Simulation summary

PBEsol predicts that CuPt-ordered Ga2AsSb (11-20) (4.2 Å thick layer) has an ionization potential of 5.06 eV.
PBE gives an Au atom occupying a Be lattice site in BeBr2 (beryllium bromide) (space group P3121) (1 of 9 replaced) a calculated widest DOS gap near the Fermi level EF of 3.088 eV and a calculated highest occupied to lowest unoccupied eigenvalue gap of 0.172 eV.
PBEsol predicts that a Pd atom occupying a Ru lattice site in RuPt (space group R-3m) (+1% (0001) biaxial strain ({111} of the parent cubic lattice), 1 out of 16 replaced) has a ΔE_sub of -0.25 eV.
PBEsol predicts that PdSeS (001) (space group P21/c) (8.7 Å thick layer) has a N(E) within ~0.2 eV of EF of 0.305 states/eV per atom.
HSE03 gives an In atom occupying a Zn lattice site in Mg4ZnO5 (space group R-3m) (1 of 4 replaced) a calculated widest DOS gap near the Fermi level EF of 3.760 eV and a calculated highest occupied to lowest unoccupied eigenvalue gap of 0.000 eV.
PBEsol predicts that CuPt-ordered InGaSb2 (11-20) (space group R3m) (6.7 Å thick layer) has an ionization potential of 4.63 eV.
WC gives the (100) surface of VCoSi (space group Pnma) (5.9 Å film) (remark: doubtful: it includes the strain energy of another functional's geometry) a specific surface energy of 3.52 J m⁻².
SevenNet-l3i5+D3(BJ) (machine-learned potential) predicts that Bi4Sb4SeSTe10 (space group P1) has a bulk elastic modulus of 37 GPa.
PBEsol gives HfVO4 (space group Pmc21) a cell volume per atom of 17.4 Å^3/atom.
LDA gives a neutral Li interstitial in HfZrO4 (HZO) (space group P-4m2) (24-atom supercell, elemental reference states) (remark: doubtful: it includes the strain energy of another functional's geometry) a formation enthalpy of 1.27 eV.
PBE predicts that a film with its surfaces parallel to the (100) planes of Ti2WSi6 (~8 Å slab cut parallel to the {001} planes of the tetragonal parent structure) has a N(E) within ~0.2 eV of EF of 0.466 states/eV per atom.
PBEsol predicts that ScAlIn2O6 (space group R3) has a mass density of 5.897 g/cm3, a ⟨dNN⟩ of 1.983 Å, a unit cell dimension a of 5.270 Å, a unit-cell parameter c of 13.96 Å, an average distance from Sc to its 6 nearest neighbors of 2.114 Å and an average distance from Al to its 6 nearest neighbors of 1.942 Å.
PBE predicts that Ni2PI (010) (space group Cm) (7.4 Å thick layer) has a ⟨dNN⟩ of 2.222 Å, a slab thickness between the outermost nuclei of 10.02 Å and a minimum interatomic distance of 2.078 Å.
PET-MAD-S 1.6 (machine-learned potential) gives Sc3GaAlN5 (space group Cm) a cell volume per atom of 10.4 Å^3/atom.
Experiment gives bulk SiO2 (P42/mnm) an optical gap of 8.75 eV (single crystal, 290 K, optical absorption threshold). RPBE+D3 predicts that a (0001) slab of low quartz (silicon dioxide) (12.7 Å thick layer) has a calculated lowest direct band-gap energy E_dir of 4.029 eV.
TPSS gives TaVNb2O10 (space group Pm) (remark: doubtful: it includes the strain energy of another functional's geometry) a heat of formation of -2.53 eV/atom.